Simulation summary

With PET-OMat-S+D3(BJ) (machine-learned potential), we obtain for caesium hexafluorotitanate (Cs₂TiF₆) (P3̄m1) (ε_[11̄00] = +1.2%, uniaxial) a volume of 18.9 Å^3/atom. Experiment gives unstrained Cs2TiF6 (P-3m1) a volume of 18.59 Å³/atom (295 K, diffraction).

With PBEsol, we obtain for TiWN2 (Pmm2) (remark: doubtful: differences from other cells or methods may come from unequal k-meshes, smearings or other settings; without LO-TO splitting) a highest-frequency Γ mode without LO–TO splitting of 635 1/cm.

Calculations on In3P2Sb (C2221) with PET-OMAD-S (machine-learned potential) yield a G_VRH of 25.56 GPa, a modulus of elasticity (Hill average) of 66.32 GPa, a max. Γ phonon freq. (computed cell) of 313.1 1/cm and a ΔE relative to the I4̄m2 configuration of -6.758 meV/atom.

Calculations on LaLuY2O6 (P3m1) (-0.75% biaxial strain in the (0001) plane) with HSE06@PBE yield a calculated bandgap energy of 5.91 eV.

With PBEsol, we obtain for Cd2ZnF6 (Immm) a volume of 12.1 Å^3/atom.

Calculations on cubic indium(III) phosphide (F4̄3m) (ε_[110] = -2.25%, uniaxial) with GFN1-xTB (tight binding) yield a total energy per atom referenced to zero strain of 3.086 meV/atom and a tension-positive uniaxial stress of -1.653 GPa.

Calculations on BaNiSTe (Pmm2) (at 4 GPa) with PBEsol (remark: doubtful: the average over energy may be far from the value at the Fermi level itself, and can even change the other way) yield an electronic DOS in a window of about ±0.2 eV centered on the Fermi energy of 0.565 states/eV per atom.

With PBE, we obtain for MgZnF₄ (I4₁/amd) (at 5 GPa) a (V − V_0)/V_0 of -3.994 %.

Calculations on α-Si3N4 (P31c) (-1.5% biaxial strain in the (11-20) plane, other dimensions held) with GFN1-xTB (tight binding) yield a total energy per atom referenced to zero strain of 7.236 meV/atom and a mean biaxial stress (tension positive) of -7.009 GPa.

Calculations on MoMn₃O₈ (P2/m) with LDA yield a calculated bandgap energy of 0.00 eV.

With r2SCAN, we obtain for copper gallium oxide (CuGaO₂) (R3m) (ε_[112̄0] = +2.25%, uniaxial) an electronic DOS in a window of about ±0.2 eV centered on the Fermi energy of 0.321 states/eV per atom.

With PBE, we obtain for TiNbCSi (R3m) an electronic DOS in a window of about ±0.2 eV centered on the Fermi energy of 0.583 states/eV per atom and an average electron speed at the Fermi level of 4.265 10⁵ m/s.

With PBE, we obtain for SrZnOTe (Cmcm) a volume of 26.1 Å^3/atom.

With PBE, we obtain for RbNiCl3 (P63/mmc) (-2.25% biaxial strain in the (0001) plane) (remark: doubtful) an electron band mass of 4.01 mₑ.

With LAK, we obtain for Sn₂PbSi (Pmm2) (ε_biax = +1.5% in the (001) plane, all other strains zero) a calculated bandgap energy of 0.00 eV.

With LDA, we obtain for Ta3NbO10 (Pm) a cell length a of 3.851 Å, a b lattice parameter of 3.807 Å, a unit-cell parameter c of 12.90 Å, a theoretical density of 6.989 g/cm³, an average nearest-neighbor distance of 1.895 Å and an interaxial angle β in the conventional cell of 90.09 deg.

With MACE-MPA-0 (machine-learned potential), we obtain for YBiAl₂O₆ (R32) (remark: without LO-TO splitting) a highest-frequency Γ mode without LO–TO splitting of 721 1/cm.

With revTPSS, we obtain for HfO2 (Pca21) a calculated bandgap energy of 4.44 eV. In the lab, HfO2 (phase not stated) shows a band gap of 5.5 eV.

Calculations on TaNbN₂ (P4/mmm) with MS2 yield an electronic DOS in a window of about ±0.2 eV centered on the Fermi energy of 0.398 states/eV per atom and an average electron speed at the Fermi level of 8.659 10⁵ m/s.

With r2SCAN, we obtain for Hf₂TiC₃ (I4/mmm) a cell length a of 3.224 Å, a unit-cell parameter c of 13.61 Å, a theoretical density of 10.35 g/cm³ and an average nearest-neighbor distance of 2.222 Å.

With PBE, we obtain for TiSiC₂ (R3m) a formation energy from the elements of -0.12 eV per atom.

With rev-vdW-DF2, we obtain for CdCu3S4 (P4mm) an electronic DOS in a window of about ±0.2 eV centered on the Fermi energy of 0.338 states/eV per atom.

With rev-vdW-DF2, we obtain for B₂NAs (P3̄m1) (in the unit cell of B₂NP) an electronic DOS in a window of about ±0.2 eV centered on the Fermi energy of 0.255 states/eV per atom.

Calculations on a sheet of GaS (-1.5% biaxial strain in its plane) with HSE06@PBE yield a calculated bandgap energy of 3.58 eV.

With PBE, we obtain for corundum-type gallia (biaxial ε_∥ = +0.5%, (0001) plane) a cell length a of 5.091 Å, a unit-cell parameter c of 13.60 Å, a theoretical density of 6.120 g/cm³, an average nearest-neighbor distance of 1.960 Å, a minimum distance from O to its nearest neighbors of 1.960 Å and a d_max from O to its first coordination shell of 2.113 Å. As measured, unstrained Ga2O3 (alpha, R-3c) has a density of 6.44 g/cm³. As measured, unstrained Ga2O3 (α (corundum type), R-3c) has a = 4.979, c = 13.429 Å (297 K, X-ray diffraction).

With PBE, we obtain for hafnium titanate (HfTiO₄) (I4̄m2) (biaxial ε_∥ = -1.6%, (001) plane) (remark: without LO-TO splitting) a highest-frequency Γ mode without LO–TO splitting of 696 1/cm.

With PBE, we obtain for Ca₂RuSnO₆ (P4/mmm) an electronic DOS in a window of about ±0.2 eV centered on the Fermi energy of 0.295 states/eV per atom.

Calculations on TiSi₃C₄ (P3m1) with WC yield a calculated bandgap energy of 1.07 eV.

With PET-OMat-S+D3(BJ) (machine-learned potential), we obtain for Ga3Al3As2PSb3 (P31c) a volume of 25.2 Å^3/atom.

Calculations on HfTiGe2Si2 (F222) (+1.6% biaxial strain in the (010) plane, other dimensions held) with PBE yield an electronic DOS in a window of about ±0.2 eV centered on the Fermi energy of 0.369 states/eV per atom, a total energy per atom referenced to zero strain of 8.858 meV/atom and a mean biaxial stress (tension positive) of 5.498 GPa.

Calculations on SnGe₂SeTe₂ (P3m1) with HSE06@PBE yield a calculated bandgap energy of 0.44 eV.

With HSE06, we obtain for LiPbH₃ (Pm3̄m) (in the unit cell of LiBaH₃) a calculated bandgap energy of 0.20 eV.